Calculated properties

Al1 Mn1 Ni1 Ta1 in F-43m, cubic was studied in DFT (LDA), where its density of states within about 0.2 eV of the Fermi level equals 0.749 states/eV per atom and its mean Fermi velocity equals 2.998 10⁵ m/s. Within DFT-PBEsol, CdGeAs2 in Aem2 is found to have a formation energy of -0.02 eV/atom. Experiment gives CdGeAs2 (I-42d) a formation enthalpy of -64.8 kJ/mol, or -0.168 eV/atom. Within revPBE+D3(BJ), rock-salt InAs is found to have a density of states within about 0.2 eV of the Fermi level of 0.547 states/eV per atom, a mean Fermi velocity of 8.372 10⁵ m/s, a shear modulus (Hill average) of 32.10 GPa, a Young's modulus (Hill average) of 84.12 GPa, an elastic constant C11 of 166.5 GPa and an elastic constant C12 of 27.62 GPa. Measurements on InAs (F-43m) find a Young's modulus of 74 GPa. Measurements on InAs (zincblende, F-43m) find a shear modulus of 31.4 GPa (isotropic polycrystal average). Within PET-MAD-S 1.6 (machine-learned potential), Ag (under an applied pressure of 6 GPa) is found to have a volume of 16.4 Å³/atom. Experiment gives Ag (Fm-3m) at ambient pressure a volume of 16.87 Å³/atom (diffraction). cubic LaAlO3 in Pm-3m, cubic was studied in DFT-PBE, where its volume equals 11.1 Å³/atom. Experiment gives LaAlO3 (Pm-3m) a volume of 11.08 Å³/atom (diffraction). Within DFT-PBE, Br1 Cl3 Li1 Na3 in Ima2, orthorhombic is found to have a formation energy of -1.73 eV/atom. Within DFT-PBE, Al2 Ga3 In1 N6 in Cm, monoclinic (under biaxial strain of -0.75% in the (001) plane) is found to have a longest distance from In to its first shell of neighbours of 2.170 Å and a strain normal to the (001) plane of 0.376 %. Co2 Hf1 Pd1 Si4 in Pm, monoclinic was studied in SevenNet-0 (machine-learned potential), where its bulk modulus equals 145 GPa. Within DFT-PBEsol, CoAg3Cu2Sn6 in P-3m1 (+3% uniaxial strain along [11-20], other dimensions held) is found to have a density of states within about 0.4 eV of the Fermi level of 0.482 states/eV per atom, an energy relative to the unstrained cell of 6.150 meV/atom and a uniaxial stress, positive in tension of 3.237 GPa. CoSO4 in Cmcm was studied in PBEsol+U, where its largest spin moment on one atom equals 2.751 μB. As measured, it has an ordered moment of 3.3 μB (CrVO4 type, for Co). Within DFT-r2SCAN, Ag1 F3 Rb1 in Pm-3m, cubic (I4/mcm starting geometry) is found to have an energy relative to the Pm-3m structure of -1.38 meV/atom, a Poisson's ratio (Hill average) of 0.363, a longitudinal speed of sound in a polycrystal of 4.373 km/s, a transverse speed of sound in a polycrystal of 2.029 km/s and an elastic Debye temperature of 267.5 K. Within MACE-MPA-0 (machine-learned potential), antiperovskite La3InO in Pm-3m, cubic (remark: without LO-TO splitting) is found to have a highest zone-center phonon of 243 cm-1. Within DFT-PBE, Mo2CoPtSi2 in R-3m is found to have a density of states within about 0.2 eV of the Fermi level of 0.829 states/eV per atom. Within DFT-PBE, Ge (remark: without LO-TO splitting) is found to have a highest zone-center phonon of 274 cm-1. In experiments on it, the highest zone-centre phonon is 300.7 cm⁻¹ (diamond, single crystal, 298 K, Raman scattering). C1 Ge2 Pb2 Sn1 in I-4m2, tetragonal was studied in r²SCAN+rVV10, where its density of states within about 0.2 eV of the Fermi level equals 0.231 states/eV per atom. Mo1 S4 W1 in P-6m2, hexagonal (under biaxial strain of -2% in the (0001) plane) was studied in PET-OMat-S+D3(BJ) (machine-learned potential), where its energy relative to the unstrained cell equals 12.30 meV/atom and its mean in-plane stress, positive in tension equals -5.750 GPa. BP in P-6m2 was studied in DFT (LDA) (remark: without LO-TO splitting), where its highest zone-center phonon equals 998 cm-1. As measured, BP (zinc blende, F-43m) has a highest zone-centre phonon of 794 cm⁻¹ (300 K, Raman scattering). Within DFT-r2SCAN, Fe5SnN6 in C2/m is found to have a magnetic moment of 1.29 μB/atom. Within MACE-MPA-0 (machine-learned potential), Hg4 S1 Se1 Te2 in R3m, rhombohedral is found to have a formation energy of -0.16 eV/atom. Within MACE-MPA-0 (machine-learned potential), Co1 Mn4 P1 in P4/mcc, tetragonal is found to have a volume of 11.1 Å³/atom. Within MACE-MPA-0+D3(BJ) (machine-learned potential), Al6 As1 P4 Sb1 in Cm, monoclinic is found to have a volume of 21.7 Å³/atom. Within MACE-MPA-0 (machine-learned potential), O4 Ta1 Y1 in P-4m2, tetragonal (remark: without LO-TO splitting) is found to have a highest zone-center phonon of 655 cm-1. When O4 Ta1 Y1 (M fergusonite (monoclinic)) is measured, the highest zone-centre phonon is 825 cm⁻¹ (Raman-active modes only, Raman spectroscopy). Al1 As1 O3 in R3m, rhombohedral (under an applied pressure of 1.5 GPa) was studied in DFT-PBE, where its lattice constant a equals 5.343 Å, its lattice constant c equals 6.980 Å, its density equals 4.327 g/cm³, its mean distance to the nearest neighbour equals 1.856 Å, its shortest distance from O to its first shell of neighbours equals 1.854 Å and its longest distance from O to its first shell of neighbours equals 2.059 Å. Ge1 O8 Si3 in P3, trigonal (-1.5% biaxial strain parallel to (0001), zero out-of-plane strain) was studied in PBE0@PBE, where its calculated band gap equals 7.55 eV. ScGaAl2N4 in P3m1 was studied in PET-OMat-S (machine-learned potential), where its elastic constant C44 equals 69.06 GPa. Within GW (G0W0 from LDA), AlN in Fm-3m (-3% biaxial strain in the (001) plane) is found to have a calculated smallest direct gap of 7.247 eV. As measured, AlN (F-43m) has a smallest direct gap of 5.93 eV (film, spectroscopic ellipsometry). Within r²SCAN+rVV10, Nd1 O3 V1 in Pm-3m, cubic is found to have a magnetic moment of 1.00 μB/atom. Cr1 O6 W1 in Cmm2, orthorhombic was studied in DFT-PBE, where its density equals 5.056 g/cm³, its mean distance to the nearest neighbour equals 1.718 Å, its lattice constant a equals 10.65 Å, its lattice constant b equals 10.75 Å, its lattice constant c equals 3.807 Å and its mean distance from the Cr site to its 3 nearest neighbours equals 1.636 Å. Within DFT-PBEsol, Si6 Ta2 Ti1 in C222, orthorhombic is found to have a volume of 14.1 Å³/atom. Within DFT-PBE, Al2 As5 In3 in Cm, monoclinic (under biaxial strain of +1.5% in the (100) plane) is found to have a lattice constant a of 14.04 Å, a lattice constant b of 4.305 Å, a lattice constant c of 10.54 Å, a density of 4.668 g/cm³, a mean distance to the nearest neighbour of 2.571 Å and a shortest distance from As to its first shell of neighbours of 2.502 Å. Within DFT-PBE, O6 Sb1 Tl1 Zr2 in Amm2, orthorhombic is found to have a calculated band gap of 2.71 eV. Within GFN1-xTB (tight binding), Pb1 Se1 in Cmcm, orthorhombic (+2.4% [100] uniaxial strain, lateral dimensions fixed) (remark: doubtful: it relaxed to a cell whose proportions differ from the given one's by over 8%) is found to have an energy relative to the unstrained cell of 5.284 meV/atom and a uniaxial stress, positive in tension of 2.697 GPa.